Simulation summary

Formula & Space group & Case & Functional & Remark & Result & experiment \\
\hline
Al2AsSb & P-4m2, #115 & - & r²SCAN & - & direction-averaged lattice contribution to the thermal conductivity at 300 K 53.45 W/(m K); phonon thermal conductivity perpendicular to the c-axis at 300 K 55.01 W/(m K); c-axis component of the lattice thermal conductivity tensor at 300 K 50.33 W/(m K); average lattice thermal conductivity of the isotopically pure crystal at 300 K 54.87 W/(m K) & - \\
Sc3Se2S2 & C2/m & - & PBEsol & without LO-TO splitting & top zone-centre optical mode 325 cm^-1 & - \\
Ag2BGaSe3Te & P1, #1 & - & optB88-vdW & doubtful: it includes the strain energy of another functional's geometry & energy of mixing ΔE_mix (reference states: Ag2GaBSe4 and Ag2GaBTe4, both in space group I-4) 5.179 meV atom⁻¹ & - \\
AgCuHgSeSiTe3 & P1, #1 & - & PET-OMAD-S (machine-learned potential) & - & lowest optical-branch frequency at the BZ center (negative for an imaginary mode) 22.95 cm^-1 & - \\
MoSe4Zn & P2/c, #13 & - & PET-MAD-S 1.6 (machine-learned potential) & - & V/N 22.2 Å3/atom & - \\
Rb2MgSiTe4 & I-42m & - & r²SCAN & - & lowest optical-branch frequency at the BZ center (negative for an imaginary mode) 48.50 cm^-1 & - \\
AuGe4Ni4PdRh2 & I4mm, #107 & (001)-plane biaxial strain: +1.6%, cell clamped out of plane & BLYP & - & D(E) averaged from about 0.4 eV below to about 0.4 eV above E_F 0.350 states/eV per atom & - \\
wulfenite (MoO4Pb) & I4_1/a, #88 & P = 9 GPa & PBEsol & without LO-TO splitting & top zone-centre optical mode 879 cm^-1 & MoO4Pb (tetragonal wulfenite, I41/a) at ambient pressure: highest zone-centre phonon = 876 cm⁻¹ (powder, Raman spectroscopy) \\
CoFe & Amm2, #38 & - & MACE-MPA-0 (machine-learned potential) & - & maximum zone-centre vibrational frequency of the computational cell 214.4 cm^-1; mixing energy relative to Co and Fe in the P63/mmc structure 1.286 meV atom⁻¹ & - \\
In4NP3 & R3m, #160 & +3% (0001) biaxial strain & LDA & - & calculated band gap 0.00 eV & - \\
Ti6Fe4ZnIn & I4/mmm & - & r²SCAN & - & D(E) averaged from about 0.4 eV below to about 0.4 eV above E_F 0.596 states/eV per atom; maximum zone-centre vibrational frequency of the computational cell 351.9 cm^-1; energy of mixing ΔE_mix (reference states: Ti3Fe2Zn and Ti3Fe2In, both in space group P4/mmm) 18.62 meV atom⁻¹ & - \\
BaO3Pb & R-3, #148 & - & r²SCAN & - & formation enthalpy -1.85 eV atom⁻¹ & - \\
Hf2NTi & P6_3/mmc, #194 & - & PBEsol & - & elastic stiffness constant C33 302.7 GPa; elastic stiffness constant C44 70.39 GPa; Poisson's ratio (Voigt–Reuss–Hill average) 0.268; isotropic aggregate V_P 4.959 km/s; S-wave velocity of the polycrystalline material 2.792 km/s; Θ_D (elastic) 368.5 K & - \\
Ba4IPTe2 & I4/mmm, #139 & - & PET-OMAD-S (machine-learned potential) & without LO-TO splitting & top zone-centre optical mode 221 cm^-1 & - \\
In2Ga2Al3P7 & R3m & - & r²SCAN & - & V/N 21.9 Å3/atom & - \\
F2O3Sr2Ti & P4/nmm, #129 & - & r²SCAN & - & calculated band gap 2.72 eV & band gap = 3.36 eV (powder, 295 K, diffuse reflectance) \\
LuPt2Al3 & P6/mmm & - & PBEsol & - & electron-phonon resistivity at 300 K 26.4 μΩ cm & - \\
A15 V3Sn & Pm-3n & +0.5% biaxial strain in the (001) plane & HSE06 & without LO-TO splitting & top zone-centre optical mode 267 cm^-1 & - \\
plattnerite (O2Pb) & - & under uniaxial strain of -0.75% in the [100] direction & SOGGA & - & V/N 14.1 Å3/atom & unstrained O2Pb (P42/mnm): volume = 13.87 Å³/atom (diffraction) \\
BGaNSb & P3m1, #156 & +2.4% (0001) biaxial strain & PBEsol & - & V/N 15.6 Å3/atom & - \\
Al2GaP3 & R3 & - & r²SCAN & - & formation enthalpy -0.67 eV atom⁻¹ & - \\
AgPSr2 & R-3m, #166 & - & MACE-MPA-0 (machine-learned potential) & without LO-TO splitting & top zone-centre optical mode 198 cm^-1 & - \\
Ge3Si3Sn2 & Cmm2, #35 & - & HSE06 & without LO-TO splitting & top zone-centre optical mode 440 cm^-1 & - \\
Hg2OTe & Cm, #8 & - & r²SCAN & - & formation enthalpy -0.15 eV atom⁻¹ & - \\